VRuCoGa (F-43m) / r2SCAN / magnetic moment 0.3 Bohr magnetons per atom; vs experimental value: VRuCoGa (alloy, Pm-3m): saturation moment per atom = 0.21 μB (5 K, VSM magnetisation isotherm up to 40 kOe)
MnPdGa2 (P4/mmm), (110) slab, 5.9-Å-thick slab / LDA / magnetic moment 0.8 Bohr magnetons per atom
IrCo2Al (P4/mmm), (110) slab, 3.7-Å-thick slab / r2SCAN+rVV10 / magnetic moment 1.1 Bohr magnetons per atom
SrAgCrTe3 (P2_1/m), (010) slab, 8.4-Å-thick slab / HSE06 / magnetic moment 0.5 Bohr magnetons per atom
UHg2 (P6/mmm), (10-10) slab, 8.8-Å-thick slab / HSEsol / magnetic moment 1.2 Bohr magnetons per atom
Ti4Ir2Co (R-3m), (0001) surface, 13.8 Å film / r2SCAN / magnetic moment 0.2 Bohr magnetons per atom
Ni2Co8Pt (C2/m) / HISS (remark: doubtful: the run may have ended in a false, metastable or unconverged electronic or spin state) / magnetic moment 1.6 Bohr magnetons per atom
MnCr2O8 (P-3), 2D slab, 2-layer / HSE06 / magnetic moment 0.3 Bohr magnetons per atom
GdCoC2 (Cc) / r2SCAN / magnetic moment 1.8 Bohr magnetons per atom
double perovskite Ca2FeReO6, (010) slab, 5.5-Å-thick slab / PBEsol / magnetic moment 0.3 Bohr magnetons per atom
Fe2PtPd (P4/mmm) / PBEsol+SOC / magnetic moment 1.6 Bohr magnetons per atom
TiNiCo6 (Fm-3m) / PBEsol / magnetic moment 1.1 Bohr magnetons per atom
FeTa2S6 (C2/m) / HISS / magnetic moment 0.2 Bohr magnetons per atom
Cs4RuO4 (C2/m), (010) surface, 13.2 Å film / r2SCAN / magnetic moment 0.2 Bohr magnetons per atom
zircon-type ytterbium vanadate / PBEsol (remark: doubtful) / magnetic moment 0.2 Bohr magnetons per atom
CoAgCu (P2/m) / HSE06 / magnetic moment 0.7 Bohr magnetons per atom